{"formula": "F6 Ga1 Li1 Rb2", "sg": "#166", "xc": "HSE06", "calculated width of the largest electronic gap close to EF [eV]": 8.745, "calculated energy of the lowest unoccupied state relative to the highest occupied state [eV]": 8.745}
{"formula": "Mo1 Nb3 Ru2", "sg": "#123", "xc": "PBEsol", "bulk modulus B0 [GPa]": 246}
{"formula": "Ge1 Sr2 Te4", "sg": "#40", "case": "neutral vacancy on the Ge sublattice, 28 atoms/cell", "xc": "TPSSh", "calculated width of the largest electronic gap close to EF [eV]": 0.907, "calculated energy of the lowest unoccupied state relative to the highest occupied state [eV]": 0.907}
{"formula": "Mg1 Sn2", "sg": "#12", "case": "(110) surface plane, slab thickness = 12.3 Å", "xc": "PBEsol", "N(E) within ~0.2 eV of EF [states/eV per atom]": 0.442}
{"formula": "ordered Ge₀.₇₅Si₀.₂₅C", "sg": "#8", "case": "(010) surface plane, slab thickness = 6.5 Å", "xc": "mBEEF", "remark": "doubtful: it includes the strain energy of another functional's geometry", "surface energy per unit area [J m-2]": 0.94}
{"formula": "neptunium monotelluride", "sg": "#225", "case": "(110) surface plane, slab thickness = 8.6 Å", "xc": "r2SCAN", "net spin moment [Bohr magnetons per atom]": 2.33}
{"formula": "Ag3 Mn1 O8 P2", "sg": "#2", "case": "neutral vacancy on the O sublattice (site 1 of 4), 42-atom host supercell, chemical potentials taken from the elemental phases", "xc": "r2SCAN", "defect formation enthalpy ΔHf [eV]": 4.24}
{"formula": "D024 TiPd₃", "xc": "r2SCAN+SOC", "N(E) within ~0.4 eV of EF [states/eV per atom]": 0.452}
{"formula": "Al6 Se5 Te1", "case": "sheet", "xc": "WC", "conduction band minimum below the vacuum level [eV]": 3.32}
{"formula": "In2 La1 Mg1 Pd4", "sg": "#166", "case": "(112̄0) surface plane, slab thickness = 4.5 Å", "xc": "HSE06", "electron work function [eV]": 3.25}
{"formula": "Hf3 Mo2 Pd1", "sg": "#65", "case": "(010) surface plane, slab thickness = 20.6 Å", "xc": "HISS", "remark": "doubtful: it includes the strain energy of another functional's geometry", "surface energy per unit area [J m-2]": 2.82}
{"formula": "C1 Ge3 Si2", "sg": "#156", "case": "neutral Ge-on-C antisite, 54-atom host supercell, chemical potentials taken from the elemental phases", "xc": "HSE06", "remark": "doubtful: it includes the strain energy of another functional's geometry", "defect formation enthalpy ΔHf [eV]": -2.44}
{"formula": "Ag1 C2 Rb1", "sg": "#123", "xc": "PBEsol", "Hill shear modulus [GPa]": 14.57, "Young's modulus (Voigt–Reuss–Hill average) [GPa]": 37.72, "second-order elastic constant C11 [GPa]": 26.13, "second-order elastic constant C12 [GPa]": 14.76, "second-order elastic constant C13 [GPa]": 1.41, "second-order elastic constant C33 [GPa]": 289.3}
{"formula": "Al2 Au2 Sr1", "sg": "#139", "case": "(100) surface plane, slab thickness = 6.5 Å", "xc": "HSE06", "electron work function [eV]": 3.53}
{"formula": "Rb2NaLiTe2", "sg": "P-4m2", "case": "neutral Te vacancy, 24-atom cell", "xc": "mBJ", "calculated width of the largest electronic gap close to EF [eV]": 1.912, "calculated energy of the lowest unoccupied state relative to the highest occupied state [eV]": 1.446}
{"formula": "Al3 Zr2", "sg": "#43", "xc": "r2SCAN", "formation enthalpy [eV/atom]": -0.58, "expt.": "formation enthalpy = -298 kJ/mol (orthorhombic Al3Zr2 type (oF40), 298 K, solution calorimetry in liquid Al)"}
{"formula": "Cu1 Ni1 Rh1 Zn1", "sg": "#216", "case": "(110) surface plane, slab thickness = 6.1 Å", "xc": "r2SCAN", "electron work function [eV]": 4.83}
{"formula": "As1 Ca2 Ga1 Ge1", "sg": "#11", "xc": "PET-OMAD-S (machine-learned potential)", "remark": "without LO-TO splitting", "highest Γ-point phonon frequency [1/cm]": 284}
{"formula": "Co1 Cr2", "sg": "#139", "case": "(101) surface plane, slab thickness = 9.4 Å", "xc": "LDA", "N(E) within ~0.2 eV of EF [states/eV per atom]": 1.298}
{"formula": "Al5 In1 P6", "sg": "#21", "case": "neutral vacancy on the Al sublattice (site 2 of 3), 24-atom host supercell, chemical potentials taken from the elemental phases", "xc": "SevenNet-l3i5+D3(BJ) (machine-learned potential)", "remark": "doubtful: the cell, or its vacuum, may be too small for this result", "defect formation enthalpy ΔHf [eV]": 3.72}
{"formula": "Ni1 Rh3", "sg": "#47", "case": "(110) surface plane, slab thickness = 10.8 Å", "xc": "r2SCAN", "N(E) within ~0.2 eV of EF [states/eV per atom]": 1.708}
{"formula": "C3 Cd2 Hg1 N6", "sg": "#12", "xc": "HSE06", "mean bond length at the Cd site for 6-fold coordination [Å]": 2.384, "mean bond length at the Hg site for 6-fold coordination [Å]": 2.445}
{"formula": "Mg2ScPd3", "sg": "P4/mmm", "case": "neutral Pd vacancy (next to 4 Mg, 6 Pd and 4 Sc), 24-atom cell, from the pure elements", "xc": "PBEsol", "defect formation enthalpy ΔHf [eV]": 2.04}
{"formula": "Ga1 Si1 Sr1", "sg": "#187", "case": "(112̄0) surface plane, slab thickness = 10.4 Å", "xc": "r2SCAN+rVV10", "electron work function [eV]": 3.74}